Computed values

* FrCuAs (C2/m): GGA-PBEsol lowest optical phonon at the zone centre (negative if imaginary) 25.96 cm⁻¹
* lead(IV) oxide (Pnnm), (100) surface plane, 12.5 Å thick film: HSEsol+SOC (remark: doubtful: it includes the strain energy of another functional's geometry) surface energy 0.96 J/m²
* AlSr (P63/mmc): GGA-PBEsol computed band gap 0.00 eV
* β-vanadia (P21/m): LDA+U computed widest gap near the Fermi level 1.908 eV, computed gap between filled and empty levels 1.908 eV [observed: V2O5 (Pmmn): band gap = 2.06 eV (powder, diffuse reflectance)]
* RuMnCrSb (F-43m): r²SCAN density of states within about 0.4 eV of the Fermi level 0.382 states/eV per atom, spin polarisation near the Fermi level 74.17 %, largest spin moment on one atom 4.067 μB
* Bi2Se3O10 (C2/c), Mn replacing Se (MnSe) (3-fold site), 1 of 6 replaced: r2SCAN+rVV10 (remark: doubtful: it includes the strain energy of another functional's geometry) substitution energy -2.31 eV
* In4TlI5 (R-3m), neutral I vacancy (VI) (site 3 of 3), 30 atoms/cell: HSE computed widest gap near the Fermi level 1.572 eV, computed gap between filled and empty levels 0.000 eV
* Pb2Tl2Se3 (C2/m), (110) surface plane, 8.2 Å thick film: GGA-PBEsol surface energy 0.30 J/m²
* La2ZnTiO6 (P21/c), (010) surface, 11.2 Å film: HSE computed smallest direct gap 4.767 eV [observed: bulk La2ZnTiO6 (P21/c): band gap = 3.9 eV (powder, diffuse reflectance)]
* Sn2CaTe3 (P-3m1), (11-20) surface plane, 11.1 Å thick film: HSE mean distance to the nearest neighbour 3.037 Å, distance between the film's outermost nuclei 9.041 Å, shortest distance between two atoms 2.983 Å
* tin(II) sulfide (I4/m): rev-vdW-DF2 (remark: doubtful: it includes the strain energy of another functional's geometry) energy of formation -0.47 eV per atom [observed: SnS (herzenbergite, Pnma): formation enthalpy = -24 kcal/mol]
* Fe4Co5 (I4/mmm), (110) surface, 11.9 Å film: LDA density of states within about 0.2 eV of the Fermi level 1.008 states/eV per atom, spin polarisation near the Fermi level -68.18 %, largest spin moment on one atom 2.890 μB
* InCdIrSr2 (Cm): MACE-MPA-0 (machine-learned potential) transverse speed of sound in a polycrystal 1.538 km/s, elastic Debye temperature 166.1 K
* InZnNiTi (F-43m): WC elastic constant C44 73.86 GPa, Poisson's ratio (Hill average) 0.371
* Ti4Mo2NiRh (P4/mmm): RPA@r2SCAN energy of mixing from Ti2MoNi and Ti2MoRh in the Fm-3m structure -17.64 meV/atom
* GaIn5As2Sb4 (P1), neutral Sb vacancy (VSb) (site 2 of 4), 36 atoms/cell: GGA-PBEsol computed gap between filled and empty levels 0.000 eV
* ZrMo2ReS8 (Pmm2), Bi substituting for Mo (site 2 of 2), 1 in 4: rVV10 density of states within about 0.4 eV of the Fermi level 0.434 states/eV per atom
* Ta3Mo (I4/mmm), neutral Ta-on-Mo antisite, 32-atom cell: HSE density of states within about 0.4 eV of the Fermi level 0.897 states/eV per atom
* In2NbHf5 (I4/mmm), (100) surface plane, 8.7 Å thick film: r²SCAN mean distance to the nearest neighbour 2.962 Å, distance between the film's outermost nuclei 6.961 Å, shortest distance between two atoms 2.836 Å
* Mg4Zr5 (I4/mmm), (100) surface, 14.1 Å film: vdW-DF3-opt1 computed band gap 0.00 eV
* MgCa2Sr2 (I4/mmm), (110) surface plane, 8.8 Å thick film: optB88-vdW computed band gap 0.00 eV
* SrPS4 (P-1): HSE computed band gap 3.36 eV
* Li3K2I5 (C2/m), Mg replacing Li (MgLi) (4-fold site), 1 of 9 replaced: B1WC computed widest gap near the Fermi level 3.015 eV, computed gap between filled and empty levels 1.258 eV, net spin moment of the cell 1 μB, largest spin moment on one atom 0.146 μB
* Sc4GeBiTe2 (P2/m): r²SCAN elastic Debye temperature 301.7 K
* Si8CGe7 (Cm), Sb replacing Si (SbSi) (site 6 of 6), 1 of 24 replaced: r²SCAN lattice constant a 12.56 Å, lattice constant b 7.589 Å, lattice constant c 9.128 Å, change in volume per atom 1.698 %
* Rh3MgB (Pm-3m), Ga replacing B (GaB), doped with 25% gallium: PBEsol+DMFT largest lasting moment of a d shell in the paramagnet 0.110 μB, largest instantaneous moment of a d shell 1.216 μB
* Sc2HfIr3 (P4/mmm): LDA (remark: doubtful: it includes the strain energy of another functional's geometry) energy of formation -1.01 eV per atom
* MgZn4Se4Te (Imm2): PET-OMat-S (machine-learned potential) bulk modulus 50 GPa
* SnCuAg2Se4 (I-4), (100) surface plane, 8.8 Å thick film: HSE computed band gap 0.00 eV
* HfGeN2O (Cc): MACE-MPA-0 (machine-learned potential) shear modulus (Hill average) 23.14 GPa, Young's modulus (Hill average) 59.11 GPa, Poisson's ratio (Hill average) 0.277, longitudinal speed of sound in a polycrystal 3.622 km/s, transverse speed of sound in a polycrystal 2.011 km/s, elastic Debye temperature 258.7 K
* ZrCu2Na2S4 (C2/m), (010) surface plane, 7.4 Å thick film: SCAN+rVV10 electron affinity 3.35 eV
* AgRbO2 (Pmmm): GGA-PBEsol shear modulus (Hill average) 22.54 GPa, Young's modulus (Hill average) 58.50 GPa, Poisson's ratio (Hill average) 0.297, longitudinal speed of sound in a polycrystal 3.778 km/s, transverse speed of sound in a polycrystal 2.028 km/s, elastic Debye temperature 261.9 K